Calculated properties

Crystal & Space group & System & measured & Theory & Calculated energy gap [eV] \\
\hline
Sr2CuInO3Se & P4/nmm & - & band gap = 1.88 eV (powder, diffuse reflectance) & HISS+SOC & 2.18 \\
ZnMg$_4$Se$_5$ & R3m & external pressure of 6 GPa & - & BLYP & 2.17 \\
Cu2Sb-type MnGeAl & P4/nmm & - & band gap = 0 eV (metallic, no gap) & HSE12 & 0.00 \\
Ge3In2S6 & R3m & - & - & LDA & 0.00 \\
HgBe$_3$Te$_4$ & P-43m & - & - & GLLB-SC & 1.60 \\
Bi$_2$YLa & R-3m & (10-10) biaxial strain, ε = +0.5% & - & HSE06 & 0.00 \\
Ti6N & Cmmm & - & - & PBEsol+U & 0.00 \\
RuTi$_3$CN$_3$ & P4mm & keeping the Ti$_3$NbCN$_3$ lattice & - & HISS & 0.00 \\
SnGe$_2$Si$_5$ & P-42m & - & - & HSE06 & 0.73 \\
chalcopyrite InCuS$_2$ & I-42d & (100)-plane biaxial strain: -3%, cell clamped out of plane & unstrained InCuS2 (I-42d): band gap = 1.5 eV (optical absorption and thermoreflectance) & B3LYP & 1.56 \\
WTa$_3$Ti$_2$C$_3$ & P3m1 & - & - & r²SCAN & 0.00 \\
HgCd$_2$MgSSe$_3$ & Pm & - & - & LDA & 0.55 \\
PdSiS$_3$ & C2/m & - & - & HSE06 & 2.34 \\
Co$_2$LaB$_2$ & I4/mmm & - & band gap = 0 eV (metallic, no gap) & HSE06 & 0.00 \\
Rh$_2$NiTi$_3$ & P4/mmm & - & - & r²SCAN & 0.00 \\
Zr$_3$Te$_5$Se & R3 & - & - & rVV10 & 0.00 \\
Al$_3$Sc$_2$La & P4/mmm & - & - & HSE06 & 0.00 \\
Lu$_3$MgO & Pm-3m & (111) biaxial strain, ε = +3% & - & HISS & 0.00 \\
K$_3$CsH$_4$O$_4$ & P1 & - & - & HSE06 & 5.26 \\
ReMoTiS$_6$ & Cm & - & - & HSE06+D3(BJ) & 0.00 \\
GaZrHf & P6$_3$/mmc & - & - & r²SCAN & 0.00 \\
Al$_4$InP$_4$N & R3m & - & - & HSE06 & 0.50 \\
PbCdK$_2$O$_4$ & P2/m & - & - & evGW@r²SCAN & 2.54 \\
Al5P2AsSb2 & R3m & -2% biaxial strain in the (0001) plane & - & LDA+SOC & 0.00 \\